First-principles data

Within PBE0, LuCoC2 (space group Amm2, #38) is found to have a total magnetic moment per atom of 0.00 μ_B/atom.

Within revPBE+D3, BaMnO3 (space group P6_3mc, #186) (remark: in its own antiferromagnetic order) is found to have a total magnetic moment per atom of 0.00 μ_B/atom.

wolframite-type MnWO4 was studied in vdW-DF-cx (remark: in its own antiferromagnetic order), where its total magnetic moment per atom equals 0.00 μ_B/atom.

Ta (space group Im-3m) was studied in vdW-DF-cx, where its total magnetic moment per atom equals 0.00 μ_B/atom.

Fe4O5 (space group Cmcm, #63) was studied in vdW-DF2 (remark: in its own antiferromagnetic order), where its total magnetic moment per atom equals 0.00 μ_B/atom.

Within r2SCAN meta-GGA, Nb is found to have a total magnetic moment per atom of 0.00 μ_B/atom.

CsTi3Bi5 (space group P6/mmm, #191) was studied in vdW-DF-cx, where its total magnetic moment per atom equals 0.00 μ_B/atom.

brown phase BaNd2CuO5 was studied in DFT-LDA (remark: in its own antiferromagnetic order; 4f moments left out), where its total magnetic moment per atom equals 0.00 μ_B/atom.

lacunar spinel GaMo4S8 (space group F-43m, #216) was studied in PBE+U, where its total magnetic moment per atom equals 0.38 μ_B/atom.

YbB6 (space group Pm-3m, #221) was studied in r2SCAN-L, where its total magnetic moment per atom equals 0.00 μ_B/atom.

hcp Y (space group P6_3/mmc, #194) was studied in SCAN, where its total magnetic moment per atom equals 0.65 μ_B/atom.

Gd5Si3 (space group P63/mcm) was studied in BEEF-vdW, where its total magnetic moment per atom equals 4.70 μ_B/atom.

FePS3 (space group C2/m, #12) was studied in BEEF-vdW (remark: in its own antiferromagnetic order), where its total magnetic moment per atom equals 0.00 μ_B/atom.

hcp Co (space group P63/mmc) was studied in rVV10, where its total magnetic moment per atom equals 1.58 μ_B/atom. In the lab, it shows a saturation moment per atom of 1.72 μB (single crystal, Magnetization curves down to 2.4 K).

MnNi (space group P4/mmm, #123) was studied in r2SCAN+rVV10, where its total magnetic moment per atom equals 2.40 μ_B/atom.

Within PBE0, Pd2MnSn (space group Fm-3m, #225) is found to have a total magnetic moment per atom of 1.16 μ_B/atom. When Pd2MnSn (Fm-3m) is measured, the saturation moment per atom is 1.06 μB (L21, spontaneous magnetisation at 4.2 or 5 K).